[PBE] Mo₃Se₅S, two-dimensional (2D) nanosheet: computed bandgap = 1.5 eV
[PBEsol] scandium aluminum nitride (Sc₂AlN₃) [P-3m1, no. 164], at 3 GPa: computed bandgap = 0.3 eV
[PBEsol] VNiP [F-43m], +1.2% shear strain between [001] and [110]: computed bandgap = 0.0 eV
[PBE0] scandium aluminum nitride (Sc₅Al₃N₈) [R-3m, no. 166]: computed bandgap = 2.2 eV
[LDA] C14 Laves phase TiFe₂, -1.6% biaxial strain in the (0001) plane: computed bandgap = 0.0 eV
[r2SCAN+D3(BJ)] LaIn3 [Pm-3m]: computed bandgap = 0.0 eV; vs lab value: band gap = 0 eV (a metal, no gap)
[r²SCAN] β-germanium nitride: computed bandgap = 2.4 eV
[HSE06] Zn₆SeS₂Te₃ [P31m, no. 157]: computed bandgap = 1.4 eV
[PBE] AuCu4Al5 [C2/m]: computed bandgap = 0.0 eV
[PBE] Mo3C2P [R32], +2% biaxial strain in the (0001) plane, other dimensions held: computed bandgap = 0.0 eV
[HSE06@PBE] lead(II) bromide, two-dimensional (2D) nanosheet: computed bandgap = 3.6 eV
[PBE+D3(BJ)] niobium molybdenum sulfide (NbMoS₄) [P-6m2, no. 187], +1% uniaxial strain along [11-20], other dimensions held: computed bandgap = 0.0 eV
[GW (G0W0@PBE)] ZrSi₂O₆ [C2, no. 5]: computed bandgap = 7.4 eV
[HSE06] 2H-CuGaO2 [P63/mmc]: computed bandgap = 2.4 eV; vs lab value: CuGaO2 (delafossite): optical gap = 3.6 eV (direct absorption edge)
[PBE0@PBE] WMoS3Te [P3m1], +0.75% shear strain between [1-100] and [0001]: computed bandgap = 1.6 eV
[TPSS] GaY₂BAs₄ [Pm, no. 6]: computed bandgap = 0.0 eV
[LDA (VWN)] NbWSe4 [P-6m2]: computed bandgap = 0.0 eV
[PBE+SOC] magnesium cadmium sulfide (MgCdS₂) [R-3m, no. 166]: computed bandgap = 1.4 eV
[PBE] Rh3Te8 [R-3], -2.25% uniaxial strain along [1-100]: computed bandgap = 0.0 eV
[PW91] zinc-blende hafnium nitride, -1% biaxial strain in the (110) plane: computed bandgap = 0.0 eV; vs lab value: unstrained HfN (Fm-3m): band gap = 0 eV (a metal, no gap)
[PBE0@PBE] alpha-germanium telluride [R3m, no. 160], +1.5% uniaxial strain along [11-20]: computed bandgap = 1.1 eV; vs lab value: unstrained GeTe (R3m): optical gap = 0.5 eV
[HSE06@PBE] aluminum gallium nitride (AlGa₃N₄) [P3m1, no. 156], -0.75% uniaxial strain along [11-20]: computed bandgap = 3.6 eV; vs lab value: Al0.25Ga0.75N (alloy): optical gap = 4.2 eV (film, nanostructure, 10 K, approximate absorption edge, waveguide layer in GaN quantum dot heterostructure, photoluminescence excitation)
[PBEsol] Hf₂SnSiO₈ [P-1, no. 2], +0.5% biaxial strain in the (010) plane: computed bandgap = 2.9 eV
[PBEsol] Mg2HfSiO6 [R3]: computed bandgap = 4.8 eV
[PBE] Pb3Si3N8 [R3], on the lattice of Hf3Si3N8: computed bandgap = 0.4 eV
[PBE] TaNbN2 [P-6], +3% uniaxial strain along [0001], other dimensions held: computed bandgap = 0.0 eV
[r2SCAN+D3(BJ)] hafnium titanium sulfide (Hf₂TiS₆) [C2/m, no. 12], +2% biaxial strain in the (001) plane: computed bandgap = 0.7 eV
[GW (G0W0@PBE)] half-Heusler ScPdSb [F-43m, no. 216], +1.5% biaxial strain in the (110) plane: computed bandgap = 0.3 eV; vs lab value: unstrained ScPdSb (F-43m): band gap = 0.23 eV
[r2SCAN+rVV10] TaNbS₂Te₂ [P3m1, no. 156]: computed bandgap = 0.0 eV
[LDA] AgInTe2 [P-4m2], at 0.5 GPa: computed bandgap = 0.0 eV; vs lab value: AgInTe2 (I-42d) at ambient pressure: band gap = 0.95 eV (photoconductivity)
[r2SCAN+rVV10] tantalum tungsten nitride (TaWN₂) [P3m1, no. 156], -0.8% biaxial strain in the (0001) plane: computed bandgap = 0.0 eV
[PBEsol] lanthanum yttrium aluminum oxide (LaYAl₂O₆) [R32, no. 155], +2.4% uniaxial strain along [0001]: computed bandgap = 4.5 eV